Simulation summary

| compound | symmetry | case | expt. | theory | remark | result |
|---|---|---|---|---|---|---|
| FeCuO₃ | R-3 | - | - | PBEsol | - | lattice constant a 4.838 angstrom; cell length c 13.57 angstrom; theoretical density 6.060 g/cc; average distance from each atom to its closest neighbor 1.858 angstrom |
| InGa₂AlP₄ | I-4 | - | - | PET-OMat-S (machine-learned potential) | - | atomic volume 22.1 Å³/atom |
| Cs₂GeTe₂ | Ibam | - | - | HSE06 | doubtful | conduction-band effective mass 1.06 m₀ |
| CoNiAl₄O₈ | F-43m | - | - | PBEsol | not the ground state | calculated energy band gap 0.00 eV |
| VWS₃Se | P3m1 | - | - | rVV10 | - | single-crystal elastic constant C13 13.17 GPa; single-crystal elastic constant C33 57.03 GPa; single-crystal elastic constant C44 11.33 GPa; maximum atom-resolved spin moment 0.806 μB; Hill-averaged Poisson ratio 0.255 |
| Gd2S3-type Y₂O₃ | Pnma | - | Y2O3 (Ia-3): formation enthalpy -3.9561 eV/atom | TPSS | doubtful: it includes the strain energy of another functional's geometry | enthalpy of formation -3.58 eV per atom |
| CrMo₂Mn₆Si₃ | C2/m | - | - | HSE06 | - | calculated energy band gap 0.00 eV |
| VCoSi | Pnma | +2% biaxial strain in the (010) plane | - | r2SCAN | - | density of states within about 0.4 eV of the Fermi energy 0.631 states/eV per atom; mean in-plane stress (negative in compression) 5.979 GPa |
| CoPb₈ | P-62m | - | - | vdW-DF3-opt2 | - | calculated energy band gap 0.00 eV |
| ZrNb₂WC₄ | R3m | - | - | HSE12s | - | calculated energy band gap 0.00 eV |
| SrCaO4 | C2/m | - | - | r2SCAN | - | lattice constant a 6.164 angstrom; lattice parameter b 4.787 angstrom; cell length c 5.630 angstrom; theoretical density 3.836 g/cc; average distance from each atom to its closest neighbor 1.810 angstrom; β (conventional cell) 92.47 deg |
| V5W2Cr | I4/mmm | - | - | WC | - | density of states within about 0.2 eV of the Fermi energy 1.129 states/eV per atom |
| CrCo5 | Cmmm | - | - | PBEsol | doubtful | density of states within about 0.2 eV of the Fermi energy 1.341 states/eV per atom; spin polarization near the Fermi level -35.82 %; maximum atom-resolved spin moment 1.499 μB |
| HfFeIr₂Co₂Al₂ | P-4m2 | - | - | SOGGA | - | magnetic moment 0.70 μB per atom |
| Si | C2/m | - | Si (Fd-3m): volume 20.02 Å³/atom (298 K, diffraction) | r2SCAN | - | atomic volume 21.5 Å³/atom |
| WMoO6 | - | sheet | - | PBEsol | doubtful | ionization potential (IP) 8.82 eV |
| Ge₃Te₄ | R-3m | at 2 GPa | - | rev-vdW-DF2 | doubtful | density of states within about 0.2 eV of the Fermi energy 0.536 states/eV per atom |
| TiW₂O₈ | P-3m1 | - | - | r²SCAN+D3(BJ) | - | enthalpy of formation -2.51 eV per atom |
| C₄F₆ | R-3m | at 4.5 GPa | - | rVV10 | doubtful | conduction-band effective mass 3.20 m₀ |
| K₄Au₄SnGe | C2 | - | - | PET-MAD-S 1.6 (machine-learned potential) | - | Voigt–Reuss–Hill shear modulus 11.97 GPa; Hill-averaged Young's modulus 31.47 GPa; Hill-averaged Poisson ratio 0.314; polycrystalline longitudinal sound velocity 2.565 km s⁻¹; polycrystalline transverse sound velocity 1.336 km s⁻¹; elastic-constant Debye temperature T_D 146.4 K |
| SrZrSb | I4/mmm | - | - | PBEsol | - | atomic volume 28.4 Å³/atom |
| Ge₂H₁₂B₂N₂ | P2₁/c | at 3 GPa | - | LAK | - | calculated minimum direct energy gap 4.060 eV |
| Ba₄Cu₈SnBiAs₆ | I-42m | - | - | PET-OMat-S (machine-learned potential) | without LO-TO splitting | highest phonon wavenumber at q = 0 (without LO–TO splitting) 178 cm⁻¹ |
| InGaP2 | Cmmm | - | - | r2SCAN | - | atomic volume 19.2 Å³/atom |
| FeIr₄In₃ | P4/mmm | - | - | GAM | doubtful: it relaxed to a cell whose proportions differ from the given one's by over 8% | magnetic moment 0.60 μB per atom |
| MgSnP₂O₈ | C2/m | +1% biaxial strain in the (010) plane | - | r2SCAN | - | lattice constant a 7.988 angstrom; lattice parameter b 5.238 angstrom; cell length c 6.604 angstrom; theoretical density 4.003 g/cc; average distance from each atom to its closest neighbor 1.605 angstrom; shortest Mg–X distance (X in the first shell) 1.962 angstrom |
| SrGaSiH | P3m1 | +2.4% biaxial strain in the (10-10) plane | unstrained SrGaSiH (P3m1): volume 19.00 Å³/atom (diffraction) | PBEsol | - | atomic volume 18.9 Å³/atom |
| Cr₃NiP₄ | P-1 | - | - | r2SCAN | not the ground state | density of states within about 0.4 eV of the Fermi energy 0.454 states/eV per atom; spin polarization near the Fermi level -9.87 %; maximum atom-resolved spin moment 2.154 μB |
| W₄Ru₅Al | P4/mmm | - | - | PET-OMat-S (machine-learned potential) | - | single-crystal elastic constant C44 150.1 GPa; Hill-averaged Poisson ratio 0.322; polycrystalline longitudinal sound velocity 5.420 km s⁻¹; polycrystalline transverse sound velocity 2.777 km s⁻¹; elastic-constant Debye temperature T_D 377.8 K |
| TiMo₂Se₆ | P3m1 | - | - | v2-sregTM | - | density of states within about 0.2 eV of the Fermi energy 0.166 states/eV per atom |
| TaRu₃ | Pm-3m | - | - | HSE06 | - | single-crystal elastic constant C44 194.6 GPa; Hill-averaged Poisson ratio 0.310; polycrystalline longitudinal sound velocity 5.944 km s⁻¹; polycrystalline transverse sound velocity 3.118 km s⁻¹; elastic-constant Debye temperature T_D 427.8 K |
| Rh5Al3 | Cmmm | - | - | PBEsol | - | atomic volume 13.4 Å³/atom |